## MoTaN2 (P3m1, No. 156), neutral missing molybdenum atom (v_Mo) (site 1 of 2), 32-atom cell, μi = μi(pure element)
r2SCAN results
defect formation energy: 1.17 eV

## ZnHgCl4, 2D form
WC results
electron affinity: 4.93 eV

## CoFe3B2 (Fmm2, No. 42), (110) surface plane, 7.2-Å-thick slab
r2SCAN results
work function: 4.07 eV

## ZnHgO2 (P3m1, No. 156), (11-20) surface plane, 6.7-Å-thick slab
PBE+D3 results
remark: doubtful: it includes the strain energy of another functional's geometry
surface energy: 0.91 J/m2

## WC-type niobium nitride (P-6m2, No. 187), (11-20) surface plane, 7.3-Å-thick slab
PBE results
remark: doubtful: it includes the strain energy of another functional's geometry
surface energy: 2.87 J/m2

## Sn2GeSiO8 (C2/m), neutral O vacancy (next to 1 Ge and 2 Sn), 36-atom cell, from the pure elements
SevenNet-0 (machine-learned potential) results
defect formation energy: 3.93 eV

## Ga3InN4 (P3m1, No. 156), neutral missing indium atom (v_In), 32-atom simulation cell
PBEsol results
remark: doubtful: the moment doesn't fit the electron count, so bands are partly filled on this k-mesh
net spin moment of the cell: 2 μB
largest spin moment on one atom: 0.346 μB

## 3R-tantalum disulfide
LDA results
volume: 18.2 Å³/atom
lab value: TaS2 (Fmm2): volume = 35.06 Å³/atom (diffraction)

## In2Bi2As3Br3 (Cm, No. 8), 2D form, thickness of 3 layers
PBE+D3 results
remark: doubtful
work function: 5.30 eV

## Cd2SSe (P3m1, No. 156), neutral missing selenium atom (v_Se) (site 3 of 3), 36-atom simulation cell
HSE06@PBE results
calculated widest gap near the Fermi level: 1.722 eV
calculated gap between filled and empty levels: 1.722 eV

## Sc3GaBAl3N8 (Pm, No. 6)
PET-OMat-S (machine-learned potential) results
remark: doubtful: the cell and its end members may not have kept one structure
energy of mixing from Sc3Ga2Al3N8 and Sc3B2Al3N8 in the Pm structure: 32.81 meV/atom

## NbTaY2O8 (P1, No. 1)
PBEsol results
calculated band gap: 2.75 eV

## boron nitride (P-6m2, No. 187), 2D form, layer count 1
optB88-vdW results
ionization energy: 6.11 eV

## CuBa2O3 (Immm, No. 71)
PBE results
volume: 17.6 Å³/atom

## NaCl-type thallium bromide
PBE0@PBE results
calculated band gap: 3.65 eV
lab value: TlBr (CsCl type, Pm-3m): band gap = 2.7 eV (approximate)

## Sb2Se2Te (R3m, No. 160), 2D form, thickness of 3 layers
PET-OMAD-S+D3(BJ) (machine-learned potential) results
cleavage energy: 0.74 J/m2

## Zn2SeS (P3m1, No. 156), (11-20) surface plane, 9.7-Å-thick slab
PBE results
remark: doubtful: it includes the strain energy of another functional's geometry
surface energy: 0.38 J/m2

## dinickel silicide (Pnma, No. 62), (100) surface plane, 7.4-Å-thick slab
PBEsol results
mean distance to the nearest neighbour: 2.286 Å
distance between the film's outermost nuclei: 6.523 Å
shortest distance between two atoms: 2.244 Å

## HfSSe, neutral selenium antisite on the sulfur site (Se_S) (site 1 of 3) in a sheet, 27-atom cell, μi = μi(pure element)
LDA results
defect formation energy: 0.57 eV

## B27 titanium monosilicide, (001) surface plane, 7.4-Å-thick slab
r2SCAN results
work function: 4.11 eV

## B1 lead selenide
WC results
remark: doubtful: it includes the strain energy of another functional's geometry
energy of formation: -0.52 eV/atom
lab value: formation enthalpy = -24.6 kcal/mol (298 K)

## Hf3C2N (I4/mmm)
MACE-MPA-0 (machine-learned potential) results
bulk modulus: 296 GPa

## Bi3Sb3Se4Te5 (Cm, No. 8)
r²SCAN+D3(BJ)-ATM results
remark: doubtful: it includes the strain energy of another functional's geometry
energy of formation: -0.27 eV/atom

## Hf2GeSiO8 (I-4, No. 82), neutral germanium antisite on the hafnium site (Ge_Hf) (site 2 of 2), 24-atom cell, μi = μi(pure element)
SevenNet-l3i5 (machine-learned potential) results
defect formation energy: 8.43 eV